Simulation summary

PBEsol run on manganese nickel nitride (space group P-4m2), (001) biaxial strain, ε = -1.2% finished: near-Fermi-level density of states (DOS, window half-width ≈ 0.4 eV) = 0.962 states/eV per atom, largest on-site spin moment = 2.348 μB, E_strain = 3.853 meV atom⁻¹, avg. in-plane stress (+ = tension) = -4.708 GPa
PBE+D3(BJ) run on niobium disulfide (space group Pa-3), under 8 GPa pressure finished: near-Fermi-level density of states (DOS, window half-width ≈ 0.4 eV) = 0.850 states/eV per atom, ΔH relative to the trigonal prismatic 2H polytype = 392.8 meV atom⁻¹
rev-vdW-DF2 run on ordered As2Se0.5S0.5 (space group Pc), under 3 GPa pressure finished: near-Fermi-level density of states (DOS, window half-width ≈ 0.4 eV) = 0.339 states/eV per atom
PBEsol run on chromium nitride (space group I4/mmm), (001) biaxial strain, ε = -3% finished: near-Fermi-level density of states (DOS, window half-width ≈ 0.4 eV) = 0.760 states/eV per atom, largest on-site spin moment = 1.967 μB, avg. in-plane stress (+ = tension) = -24.64 GPa; vs expt.: unstrained CrN (orthorhombic antiferromagnetic, Pnma): ordered moment = 2.36 μB (for Cr, neutron diffraction)
PBE run on ordered Ge0.75Si1.25C (space group Pm), (100) biaxial strain, ε = +0.8% finished: near-Fermi-level density of states (DOS, window half-width ≈ 0.4 eV) = 0.178 states/eV per atom, avg. in-plane stress (+ = tension) = 1.262 GPa
LDA run on Co6HfZr2Si6 (space group C2/m), under uniaxial strain of -1.5% in the [100] direction finished: near-Fermi-level density of states (DOS, window half-width ≈ 0.4 eV) = 0.566 states/eV per atom, E_strain = 2.876 meV atom⁻¹, stress along the uniaxial loading direction (positive for tension) = -4.537 GPa
LAK run on Ta5MoC6 (space group C2/m) finished: near-Fermi-level density of states (DOS, window half-width ≈ 0.4 eV) = 0.318 states/eV per atom
PBEsol run on Cu7MnAs4 (space group P-42m), under 1 GPa pressure finished: near-Fermi-level density of states (DOS, window half-width ≈ 0.4 eV) = 0.355 states/eV per atom, near-EF spin polarization = 26.42 %, largest on-site spin moment = 2.740 μB
GFN1-xTB (tight binding) run on Mo3ReS8 (space group P-6m2), under uniaxial strain of +2% in the [11-20] direction finished: near-Fermi-level density of states (DOS, window half-width ≈ 0.4 eV) = 0.199 states/eV per atom, E_strain = 2.353 meV atom⁻¹, stress along the uniaxial loading direction (positive for tension) = 2.130 GPa
revPBE run on Ir6MoSi6 (space group P6/mmm) finished: near-Fermi-level density of states (DOS, window half-width ≈ 0.4 eV) = 0.444 states/eV per atom, near-EF spin polarization = 17.89 %, largest on-site spin moment = 1.460 μB
TPSS run on WMo6C7 (space group P-6m2) finished: near-Fermi-level density of states (DOS, window half-width ≈ 0.4 eV) = 0.213 states/eV per atom
r2SCAN+D3(BJ)-ATM run on Ba3Hf2Te7 (space group I4/mmm) finished: near-Fermi-level density of states (DOS, window half-width ≈ 0.4 eV) = 0.098 states/eV per atom
PBEsol run on ordered Ta0.5Nb0.5C (space group P-6) finished: near-Fermi-level density of states (DOS, window half-width ≈ 0.4 eV) = 0.563 states/eV per atom
r2SCAN+SOC run on HfTiTa2Nb2C6 (space group P3m1), under uniaxial strain of +1.2% in the [0001] direction finished: near-Fermi-level density of states (DOS, window half-width ≈ 0.4 eV) = 0.290 states/eV per atom
rSCAN run on palladium diantimonide (space group Pa-3) finished: near-Fermi-level density of states (DOS, window half-width ≈ 0.4 eV) = 0.296 states/eV per atom
PBEsol run on TiCrAlC (space group P3m1), under uniaxial strain of -3% in the [0001] direction finished: near-Fermi-level density of states (DOS, window half-width ≈ 0.4 eV) = 0.602 states/eV per atom, E_strain = 9.566 meV atom⁻¹, stress along the uniaxial loading direction (positive for tension) = -8.225 GPa
r2SCAN run on orthorhombic iridium monosilicide finished: near-Fermi-level density of states (DOS, window half-width ≈ 0.4 eV) = 0.361 states/eV per atom
PBEsol run on TaNbW2O8 (space group Pm), uniaxially strained by +3% along [001], zero transverse strain finished: near-Fermi-level density of states (DOS, window half-width ≈ 0.4 eV) = 0.398 states/eV per atom, E_strain = 12.48 meV atom⁻¹, stress along the uniaxial loading direction (positive for tension) = 11.71 GPa
PBE run on W3TiS6Se2 (space group P3m1) finished: near-Fermi-level density of states (DOS, window half-width ≈ 0.4 eV) = 0.170 states/eV per atom
LDA run on AuAlS2 (space group P4/mmm), (010) biaxial strain, ε = -1% finished: near-Fermi-level density of states (DOS, window half-width ≈ 0.4 eV) = 0.318 states/eV per atom
PBEsol run on MgFeO2 (space group Pmmm), +0.5% biaxial strain in the (001) plane (remark: doubtful) finished: near-Fermi-level density of states (DOS, window half-width ≈ 0.4 eV) = 0.699 states/eV per atom
LAK run on Ti2B (space group Fd-3m) finished: near-Fermi-level density of states (DOS, window half-width ≈ 0.4 eV) = 0.707 states/eV per atom
PBE run on MoReSn2S8 (space group P3m1) finished: near-Fermi-level density of states (DOS, window half-width ≈ 0.4 eV) = 0.228 states/eV per atom
LAK run on Au2In6Sn (space group P-3m1), ordering with P-3m1 symmetry, 17% of pairs unlike (remark: doubtful) finished: near-Fermi-level density of states (DOS, window half-width ≈ 0.4 eV) = 0.296 states/eV per atom
r2SCAN run on Ca3FeN3 (space group P6_3/m) finished: near-Fermi-level density of states (DOS, window half-width ≈ 0.4 eV) = 0.221 states/eV per atom, largest on-site spin moment = 2.062 μB
rev-vdW-DF2 run on WNb3S7Se (space group P3m1), at 6 GPa (remark: doubtful) finished: near-Fermi-level density of states (DOS, window half-width ≈ 0.4 eV) = 0.531 states/eV per atom
r2SCAN+D3(BJ) run on In3B5N8 (space group P3m1) finished: near-Fermi-level density of states (DOS, window half-width ≈ 0.4 eV) = 0.239 states/eV per atom
PBE run on spinel CuCr2Se4 finished: near-Fermi-level density of states (DOS, window half-width ≈ 0.4 eV) = 0.340 states/eV per atom, near-EF spin polarization = 66.78 %, largest on-site spin moment = 2.608 μB; vs expt.: ordered moment = 2.64 μB (for Cr, by polarised neutron diffraction, on a single crystal)
LAK run on ZrTa3Nb4N8 (space group P3m1), (0001) biaxial strain, ε = +1% finished: near-Fermi-level density of states (DOS, window half-width ≈ 0.4 eV) = 0.223 states/eV per atom
PBEsol run on ZrFe6Ge6 (space group P6/mmm), no spin (remark: doubtful) finished: near-Fermi-level density of states (DOS, window half-width ≈ 0.4 eV) = 1.433 states/eV per atom
rev-vdW-DF2 run on NbW3S7Se (space group P3m1), under uniaxial strain of +1.6% in the [11-20] direction finished: near-Fermi-level density of states (DOS, window half-width ≈ 0.4 eV) = 0.209 states/eV per atom, E_strain = 2.745 meV atom⁻¹, stress along the uniaxial loading direction (positive for tension) = 3.053 GPa
GFN1-xTB (tight binding) run on WTi2SnS8 (space group C2/m), +2% uniaxial strain along [001] finished: near-Fermi-level density of states (DOS, window half-width ≈ 0.4 eV) = 0.582 states/eV per atom, E_strain = 1.419 meV atom⁻¹, stress along the uniaxial loading direction (positive for tension) = 1.445 GPa